{"formula": "Nb2Si3C5", "sg": "R3m", "xc": "r2SCAN", "density of states within about 0.2 eV of the Fermi energy [states/eV per atom]": 0.380}
{"formula": "Cu₃AuN", "sg": "Pm3̄m", "xc": "rev-vdW-DF2", "density of states within about 0.2 eV of the Fermi energy [states/eV per atom]": 0.461}
{"formula": "TiNbSi₄", "sg": "F222", "xc": "rev-vdW-DF2", "density of states within about 0.2 eV of the Fermi energy [states/eV per atom]": 0.268}
{"formula": "rhombohedral V₂O₃", "case": "-3.6% biaxial strain in the (10-10) plane", "measured": "unstrained V2O3 (R-3c): ordered moment = 1.2 μB (for V)", "xc": "r2SCAN", "density of states within about 0.2 eV of the Fermi energy [states/eV per atom]": 0.350, "spin polarisation in the vicinity of the Fermi level [%]": 99.99, "maximum atom-resolved spin moment [μ_B]": 1.623, "E(ε) − E(0) [meV per atom]": 16.57, "mean biaxial stress (tension positive) [GPa]": -9.828}
{"formula": "NiCuSn₄", "sg": "P4/mmm", "case": "+2.4% shear strain between [110] and [001]", "xc": "HSE12s", "density of states within about 0.2 eV of the Fermi energy [states/eV per atom]": 0.345, "E(ε) − E(0) [meV per atom]": 1.030, "τ_shear [GPa]": 0.547}
{"formula": "Ti₂Al", "sg": "I4/mmm", "xc": "PBEsol", "density of states within about 0.2 eV of the Fermi energy [states/eV per atom]": 0.658, "average band velocity magnitude at EF [10⁵ m/s]": 3.147, "directionally averaged bare plasma frequency [eV]": 3.529, "unscreened plasma energy in the basal plane [eV]": 4.179, "free-carrier plasma energy in the c direction [eV]": 1.554, "direction-averaged resistivity scaling figure of merit (ρ0λ) [10⁻¹⁶ Ω m²]": 15.16}
{"formula": "BaSrPt", "sg": "I4mm", "case": "on the lattice of BaSrCu", "xc": "WC", "density of states within about 0.2 eV of the Fermi energy [states/eV per atom]": 0.641}
{"formula": "alpha-Ta", "case": "+2.25% shear strain between [110] and [001]", "measured": "unstrained Ta (Im-3m): plasma energy = 7.2 eV (295 K, Drude fit)", "xc": "r2SCAN", "density of states within about 0.2 eV of the Fermi energy [states/eV per atom]": 1.286, "average band velocity magnitude at EF [10⁵ m/s]": 6.090, "directionally averaged bare plasma frequency [eV]": 8.861, "direction-averaged resistivity scaling figure of merit (ρ0λ) [10⁻¹⁶ Ω m²]": 4.324, "E(ε) − E(0) [meV per atom]": 1.851, "τ_shear [GPa]": 1.670}
{"formula": "TaRhNi4", "sg": "F-43m", "case": "-1.5% biaxial strain in the (001) plane", "xc": "r2SCAN", "density of states within about 0.2 eV of the Fermi energy [states/eV per atom]": 1.007, "E(ε) − E(0) [meV per atom]": 7.752, "mean biaxial stress (tension positive) [GPa]": -7.160}
{"formula": "CdNbPt₂", "sg": "P4/mmm", "xc": "WC", "density of states within about 0.2 eV of the Fermi energy [states/eV per atom]": 0.418, "average band velocity magnitude at EF [10⁵ m/s]": 6.132}
{"formula": "YScC", "sg": "P2/m", "xc": "PBEsol", "density of states within about 0.2 eV of the Fermi energy [states/eV per atom]": 0.906, "G_VRH [GPa]": 32.82, "E_VRH [GPa]": 85.08, "νH": 0.296, "polycrystalline P-wave velocity [km s⁻¹]": 5.271, "S-wave velocity of the polycrystalline material [km s⁻¹]": 2.837}
{"formula": "HfZrSi2As2", "sg": "P4mm", "case": "on the lattice of HfZrGe2As2", "xc": "optB88-vdW", "remark": "doubtful", "density of states within about 0.2 eV of the Fermi energy [states/eV per atom]": 0.380}